Compound; Space group; System; Method; Result; experimental value
In1 N3 Sc2; Pmmm; -; PBEsol; calculated minimum vertical band gap 0.690 eV; -
Mg1 S2 Se2 Zn3; R3m; -; DD-r²SCANH; calculated minimum vertical band gap 3.247 eV; -
Ca1 Cd1 Se7 Zn5; R3m; -; r2SCAN; calculated minimum vertical band gap 1.664 eV; -
Bi2 O1 Te2; Cmc2₁; -; revTPSS; calculated minimum vertical band gap 0.896 eV; -
Au1 Hf1 In1; F4̄3m; +1% biaxial strain in the (001) plane; PBEsol; calculated minimum vertical band gap 0.700 eV; -
Ge1 I2; R3̄m; -; rev-vdW-DF2; calculated minimum vertical band gap 1.926 eV; Ge1 I2 (P-3m1): band gap 2.59 eV (optical measurement)
Al5 As2 P3; R3m; +1.5% biaxial strain in the (0001) plane; r²SCAN+D4; calculated minimum vertical band gap 2.561 eV; -
O3 Sn2; P2₁/c; -; ωB97X; calculated minimum vertical band gap 6.940 eV; -
Ga4 O8 Si1; C2/m; +1.5% biaxial strain in the (001) plane; rev-vdW-DF2; calculated minimum vertical band gap 2.530 eV; -
KNbS3; Amm2; -; HSE06; calculated minimum vertical band gap 1.649 eV; -
MgCd2WO6; R3; +4.5% shear strain between [0001] and [11-20]; GW (G0W0@HSE06); calculated minimum vertical band gap 4.239 eV; -
Cd2 Mg1 S5 Zn2; Imm2; -0.5% biaxial strain in the (001) plane; HSEsol; "calculated minimum vertical band gap 2.711 eV; energy difference ΔE with respect to the unstrained lattice 0.229 meV atom⁻¹; avg. in-plane stress (+ = tension) -0.341 GPa"; -